Crystal; Symmetry; Functional; Remark; E_form [eV/atom]; observed
CdZn3Te4; Amm2, no. 38; PET-MAD-S 1.6 (machine-learned potential); -; -0.6; -
TiIrAl3; P3m1, no. 156; r²SCAN; -; -0.6; -
Mg2Y; I4/mmm, no. 139; GGA-PBEsol; -; -0.1; Mg2Y (P63/mmc): formation enthalpy -36.01 kJ/mol (calorimetry)
TlNbO4; Pnc2; WC; doubtful: it includes the strain energy of another functional's geometry; -1.9; -